{"formula": "L10 NiFe", "sg": "P4/mmm", "case": "+1% uniaxial strain along [100]", "xc": "TPSS", "magnetic moment per atom [μ_B/atom]": 1.61, "lab value": "unstrained NiFe (alloy, Fm-3m): saturation moment per atom = 1.64 μB (magnetic induction)"}
{"formula": "sodium manganese telluride Na6MnTe4", "sg": "P63mc", "case": "FM spin arrangement", "xc": "RPBE", "magnetic moment per atom [μ_B/atom]": 0.45}
{"formula": "MgMn5S3Se3", "sg": "P3m1", "case": "(10-10) biaxial strain, ε_∥ = +3%, ε_⊥ = 0", "xc": "DFT (PBE)", "magnetic moment per atom [μ_B/atom]": 2.08}
{"formula": "lithium chromium nickel oxide Li3CrNi4O8", "sg": "C2/m", "xc": "DFT (r2SCAN)", "magnetic moment per atom [μ_B/atom]": 0.56}
{"formula": "NiAs-type chromium monotelluride", "case": "uniaxial strain ε = +2% along [11-20]", "xc": "SCAN", "magnetic moment per atom [μ_B/atom]": 2.00, "lab value": "unstrained CrTe (P63/mmc): saturation moment per atom = 1.25 μB"}
{"formula": "TiSi2 (titanium disilicide)", "sg": "Fm-3m", "xc": "vdW-DF-cx", "magnetic moment per atom [μ_B/atom]": 0.00}
{"formula": "bismuth manganese iron oxide Bi2MnFeO6", "sg": "R3", "case": "(0001) biaxial strain, ε_∥ = +3%, ε_⊥ = 0", "xc": "DFT-LDA", "magnetic moment per atom [μ_B/atom]": 0.70}
{"formula": "vanadium tantalum niobium oxide V2TaNbO8", "sg": "Immm", "xc": "DFT (PBE)", "magnetic moment per atom [μ_B/atom]": 0.33}
{"formula": "strontium iridium nickel oxide Sr3Ir2NiO9", "sg": "P63/mmc", "xc": "DFT (r2SCAN)", "magnetic moment per atom [μ_B/atom]": 0.00}
{"formula": "Co2AuIn2", "sg": "P3m1", "xc": "rev-vdW-DF2", "magnetic moment per atom [μ_B/atom]": 0.23}
{"formula": "silver cobalt tin oxide AgCoSnO4", "sg": "Imma", "xc": "PBE+U", "magnetic moment per atom [μ_B/atom]": 0.00}
{"formula": "Fe3CoNi8", "sg": "P2/m", "case": "-1.5% biaxial strain in the (010) plane", "xc": "DFT (PBE)", "magnetic moment per atom [μ_B/atom]": 1.24}